| compound | symmetry | case | method | remark | result | experiment |
|---|---|---|---|---|---|---|
| CsPbSb | Cmc2_1 | - | HSE06 | - | unit-cell edge length a 4.654 angstrom; b lattice parameter 8.032 angstrom; cell parameter along the c axis 14.03 angstrom; density ρ 5.848 g cm⁻³; avg. NN distance rNN 3.262 angstrom; average bond length from Pb to its 3 closest atoms 3.022 angstrom | - |
| Sr2OTe | Cmcm | (110) surface, 12.2 Å film | HISS | - | ionization potential 4.99 eV | - |
| BiIn | P-6m2 | (11-20) surface plane, film 15.4 angstroms in thickness | LDA | - | work function φ 4.03 eV | - |
| AlBNa2S4 | C2 | - | HSE06 | - | absorption edge at α = 10 μm⁻¹ 5.361 eV; reflectivity R(λ = 589 nm) 14.29 %; index of refraction at 589 nm 2.215; 589 nm extinction coefficient 0.000; index of refraction at 193 nm 3.439; 193 nm extinction coefficient 1.457 | - |
| Mo15Ta | Pm-3m | Nb atom occupying a Mo lattice site (NbMo) (site 2 of 4), substituted fraction x = 1/30 | PBEsol | - | substitutional energy -0.40 eV | - |
| ordered W0.5Mo0.5Se2 | P-6m2 | Fe atom occupying a W lattice site (FeW), substituted fraction x = 1/4 | HISS | doubtful: the k-points may have missed a band edge, or a crossing of bands | theoretical occupied-unoccupied gap 0.091 eV | - |
| ordered YGa0.75Al0.25 | Pmm2 | neutral Y-on-Ga antisite defect (YGa) (site 3 of 3), 32-atom supercell, referenced to the pure elements | HSE06 | doubtful: it includes the strain energy of another functional's geometry | defect formation enthalpy ΔHf 3.06 eV | - |
| gamma-MnSe | - | - | r2SCAN | not the ground state; doubtful: two programs disagree under PBEsol | formation energy -0.89 eV atom⁻¹ | MnSe (Fm-3m): formation enthalpy -178 kJ/mol |
| Hf2S4Se2Zr | - | neutral vacancy on the Zr sublattice (VZr) in a sheet, supercell of 36 atoms | mBEEF | doubtful: the moment doesn't fit the electron count, so bands are partly filled on this k-mesh | net magnetic moment of the simulation cell (spin only) 1 μ_B; largest local spin magnetic moment μ_spin 0.223 μ_B | - |
| Hf4TiN5 | I4/m | (110) surface, 14.9 Å film | SevenNet-l3i5 (machine-learned potential) | - | E_surf 1.95 J/m2 | - |
| naquite (FeSi) | - | Cu atom occupying a Fe lattice site (CuFe), substituted fraction x = 1/16 | HSE06 | - | theoretical largest Eg near the Fermi energy 0.875 eV; theoretical occupied-unoccupied gap 0.000 eV | undoped FeSi (B20 cubic chiral, P213): band gap 0.06 eV (single crystal, electrical resistivity) |
| PtRh4 | I4/m | (101) surface plane, film 9.7 angstroms in thickness | HSE06 | doubtful: it includes the strain energy of another functional's geometry | E_surf 2.50 J/m2 | - |